Computed values

At the DFT-PBEsol level, Ti3C2Si MAX phase shows a resistivity at 300 K of 15.5 μΩ cm. In experiments on it, the resistivity is 22 μΩ cm (295 K). At the PET-MAD-S 1.6 (machine-learned potential) level, rhombohedral Cd7Se3Te4 [R3m, rhombohedral] (remark: without LO-TO splitting) shows a highest zone-center phonon of 187 cm-1.